First-principles data

Within LDA, Ti$_3$TaCN$_3$ (#156) (keeping the TaW$_3$CN$_3$ lattice) is found to have a net magnetic moment μ of 0.02 μ_B/atom.
Within MN12-SX, vanadium monoselenide (#194) (+2% uniaxial deformation along [0001]) (remark: not the ground state) is found to have a net magnetic moment μ of 1.50 μ_B/atom.
Within AM05+SOC, VMgO$_2$ (#12) (-1% uniaxial deformation along [100]) is found to have a net magnetic moment μ of 0.00 μ_B/atom.
Within r2SCAN, Zn$_4$CoMn (#123) (-2% uniaxial deformation along [100]) is found to have a net magnetic moment μ of 0.87 μ_B/atom.
Within AM05, CuFeSr$_2$O$_6$ (#148) is found to have a net magnetic moment μ of 0.36 μ_B/atom.
Within PBEsol+SOC, IrDySi$_3$ (#107) (+2% strain along [100], no Poisson relaxation) is found to have a net magnetic moment μ of 0.90 μ_B/atom.
Within HSE06, MnNaCsTe$_2$ (#119) is found to have a net magnetic moment μ of 1.00 μ_B/atom.
Within PBEsol, RuLaBa$_2$O$_6$ (#148) (+2% strain along [0001], no Poisson relaxation) (remark: not the ground state) is found to have a net magnetic moment μ of 0.30 μ_B/atom.
Within mBEEF, rhombohedral lanthanum orthoferrite (at 5 GPa) is found to have a net magnetic moment μ of 0.94 μ_B/atom. Experiment gives LaFeO3 (orthorhombic perovskite, Pnma) at ambient pressure a saturation moment per atom of 0.0088 μB (single crystal, in a saturating field, weak ferromagnetic moment of canted antiferromagnet, bulk).
Within PBEsol, L12 PtFe$_3$ (#221) is found to have a net magnetic moment μ of 2.03 μ_B/atom. In experiments on PtFe3 (Pm-3m), the saturation moment per atom is 2.15 μB.
Fe$_2$CrCSn (#123) (+1.5% uniaxial deformation along [001]) was studied in HSE06, where its net magnetic moment μ equals 1.93 μ_B/atom.
PtCo$_4$Sc$_5$ (#123) was studied in LDA, where its net magnetic moment μ equals 0.10 μ_B/atom.
SnZnCo$_2$ (#225) (+1.6% (110) biaxial strain) was studied in HSE06, where its net magnetic moment μ equals 0.85 μ_B/atom.
MgCd2CuO4 (R3m) was studied in r2SCAN, where its net magnetic moment μ equals 0.13 μ_B/atom.
Within r2SCAN, nickel metasilicate (#161) is found to have a net magnetic moment μ of 0.40 μ_B/atom.
Within N12, MnFe2ZnN (P4/mmm) is found to have a net magnetic moment μ of 0.75 μ_B/atom.